compound, symmetry, case, theory, remark, incompressibility [GPa], measured
KAgPtF6, P312, -, DFT (PBEsol), -, 24, -
europium diselenide, I4/mmm, -, MACE-MPA-0 (machine-learned potential), -, 50, -
CaCoNiSi2, I-4m2, -, DFT (r2SCAN), -, 116, -
Sr4CaCd, P4/mmm, -, hybrid DFT (HSE06), -, 15, -
yttrium dicarbide, C2/c, -, DFT (r2SCAN), -, 102, -
TiNb2Pt4Al, R-3m, -, hybrid DFT (HSE06), doubtful: the cell is unstable against strain in DFT, 205, -
SRO, P2_1/m, -, DFT (r2SCAN), -, 142, "SrRuO3 (Pnma): bulk modulus 171.5 GPa (polycrystal, speeds of sound)"
VCr7, I4/mmm, under 6 GPa, MACE-MPA-0 (machine-learned potential), -, 242, -
Ca2Au6In, Fm-3m, -, PET-MAD-S 1.6 (machine-learned potential), -, 80, -
Lu2FeGaC, P4/mmm, -, PET-OMat-S (machine-learned potential), -, 111, -
MgZnSe2, P4/mmm, -, DFT (PBEsol), -, 73, -
stumpflite (PtSb), -, -, DFT (PBEsol), -, 142, -
Sr2MgI6, C2/m, -, rev-vdW-DF2, -, 13, -
Sc5FePd4, P4/mmm, -, DFT (r2SCAN), -, 122, -
NbIrCo, P6_3/mmc, -, SevenNet-l3i5 (machine-learned potential), -, 259, -
FeNi6Cu, P4/mmm, -, DFT (PBEsol), -, 220, -
SrZrIrAl, F-43m, -, WC, -, 114, -
MgLaPtIn3, Pmma, -, MACE-MPA-0 (machine-learned potential), -, 67, -
Zr2V2Si3, C2/m, -, PET-OMAD-S (machine-learned potential), -, 149, -
Au2Si, Fm-3m, -, DFT (PBEsol), -, 139, -
Mn2Cu3Al, P4mm, -, PET-OMat-S (machine-learned potential), -, 111, -
Hf5Ru3, P4/mmm, -, HISS, -, 179, -
Ba2NiAg3Si2, P3m1, -, hybrid DFT (HSE06), -, 53, -
Sc2Co3Al, P63/mmc, on the lattice of Sc2Co3In, DFT (r2SCAN), -, 83, -
Ga2Al4P3Sb3, P-4m2, "22% unlike-species pairs, P-4m2 ordering", PET-MAD-S 1.6 (machine-learned potential), -, 62, -
AlB2-type magnesium diboride, -, -, DFT (PBEsol), -, 151, "bulk modulus 143.9 GPa (ceramic, resonant ultrasound spectroscopy)"
LaFe2Ga, P63/mmc, -, DFT (r2SCAN), -, 74, -
MgAgAlSe3, Cm, -, DFT (PBEsol), -, 55, -
GeTeS4, P2/m, cell parameters taken from SnTeS4, r2SCAN+D3(BJ), -, 22, -
TiWN, P4/nmm, -, HSE03, -, 284, -
LaY2RhPd2Si3, Amm2, -, MACE-MPA-0 (machine-learned potential), -, 97, -
Ca2BiI, P3m1, -, DFT (PBEsol), -, 26, -